Computed values

Q: What does DFT (r2SCAN) give for AlInGa2O6 (aluminum indium gallium oxide) (P-3m1) (-1.5% isotropic strain within the (10-10) plane)?
A: The theoretical bandgap energy is 2.67 eV.

Task: estimate the WC result for NaMgAs (sodium magnesium arsenide) (P4/nmm) (uniaxial [001] strain of -1.5%).
Answer: theoretical bandgap energy 0.96 eV

Q: What does RPBE give for NbRu2Al intermetallic (Fm-3m) (at 4.5 gigapascals)?
A: The theoretical bandgap energy is 0.00 eV.

Q: What does DFT-PBEsol give for Y3Si6N11 (P4bm)?
A: The theoretical bandgap energy is 3.01 eV.

Task: estimate the DFT-PBE result for CaPbTi2O6 (calcium lead titanium oxide) (P4/mmm).
Answer: theoretical bandgap energy 1.91 eV

Task: estimate the DFT-PBE result for Hf2ZrTiO8 (hafnium zirconium titanium oxide) (R3m).
Answer: theoretical bandgap energy 1.93 eV

Q: What does DFT-PBE give for Sr2ZnS3 (Pnma) (-1.2% biaxial strain in the (001) plane)?
A: The theoretical bandgap energy is 2.46 eV.

Task: estimate the hybrid DFT (HSE06) result for Li2GeTeO6 (R3) (on the lattice of Li2ZrTeO6).
Answer: theoretical bandgap energy 2.09 eV
Experimentally, unstrained Li2GeTeO6 (R3) has a band gap of 4.65 eV (powder, diffuse reflectance).

Task: estimate the DFT (LDA) result for W2Mo2S3Se5 (Pm).
Answer: theoretical bandgap energy 0.67 eV

Q: What does DFT (LDA) give for FeCoNi (P3m1) (+2% uniaxial strain along [0001], other dimensions held)?
A: The theoretical bandgap energy is 0.00 eV.

Task: estimate the HSE06@PBE result for ordered In0.75Ga0.25P (Amm2) (+0.75% isotropic strain within the (001) plane).
Answer: theoretical bandgap energy 1.29 eV
Experimentally, In0.75Ga0.25P (P63mc) has a band gap of 1.6 eV (nanostructure, 10 K, photoluminescence assigned to band-to-band emission).

Q: What does DFT (LDA) give for ZrFe6Ge6 (zirconium iron germanide) (P6/mmm) (antiferromagnetic order between adjacent (0001) planes)?
A: The theoretical bandgap energy is 0.00 eV.

Q: What does HSE06@PBE give for LiICl2 (R-3m)?
A: The theoretical bandgap energy is 2.63 eV.

Q: What does DFT (LDA) give for SrCa2F6 (strontium calcium fluoride) (I4/mmm) (-2% isotropic strain within the (001) plane)?
A: The theoretical bandgap energy is 7.06 eV.

Task: estimate the hybrid DFT (HSE06) result for ScBAl2N4 (Pm).
Answer: theoretical bandgap energy 3.52 eV

Task: estimate the DFT (r2SCAN) result for Pb4C3Ge (P-4m2) (-2% isotropic strain within the (001) plane).
Answer: theoretical bandgap energy 0.00 eV

Q: What does HSE06@PBE give for Zn2CdO3 (Cmc21) (+1% biaxial strain in the (001) plane)?
A: The theoretical bandgap energy is 1.83 eV.

Task: estimate the r2SCAN+SOC result for L12 PaIr3 (-2.4% isotropic strain within the (001) plane).
Answer: theoretical bandgap energy 0.00 eV

Q: What does HSE06@PBE give for InGaPAs (Pm) (-1.5% isotropic strain within the (100) plane)?
A: The theoretical bandgap energy is 1.09 eV.

Task: estimate the GW (G₀W₀@PBE) result for hafnium(IV) silicate (Cmmm) (at 1.5 gigapascals).
Answer: theoretical bandgap energy 3.78 eV
In experiments on HfSiO4 (amorphous) at ambient pressure, the band gap is 6.0 eV.

Task: estimate the HSE03 result for Cu4TiS4 (copper titanium sulfide) (I-42m).
Answer: theoretical bandgap energy 2.21 eV

Q: What does DFT (r2SCAN) give for Mn2AlAs3 (manganese aluminum arsenide) (P-6m2)?
A: The theoretical bandgap energy is 0.00 eV.

Task: estimate the HSE06@PBE result for La2YLuO6 (lanthanum yttrium lutetium oxide) (P3m1) (P3m1 site ordering, fraction of unlike pairs = 40%).
Answer: theoretical bandgap energy 5.99 eV

Q: What does DFT (r2SCAN) give for ordered Sc0.8Ga0.2N (Immm) (cell parameters taken from Sc4InN5)?
A: The theoretical bandgap energy is 0.84 eV.